Computed values

| formula | space group | experiment | functional | result |
|---|---|---|---|---|
| tetragonal CaPt2Si2 | I4/mmm | - | PBEsol | volumetric mass density 9.42 g/cm³; Fermi-level density of states 0.51 per eV per atom |
| hexagonal BiTeCl | P63mc | band gap 0.77 eV (an absorption edge that doping may raise slightly, at 5 K, by infrared transmission, on thin flakes) | HSE06 | theoretical energy band gap 1.83 eV |
| hexagonal LuVC2 | P63/mmc | - | a learned potential, quasi-harmonic to first order, on a structure that the potential relaxed and DFT didn't | thermal expansion coefficient along the c axis at 300 K from a machine-learned potential 5.7 ppm/K |
| YHSe | P63/mmc | - | r2SCAN | formation energy from the elements -1.63 eV/atom |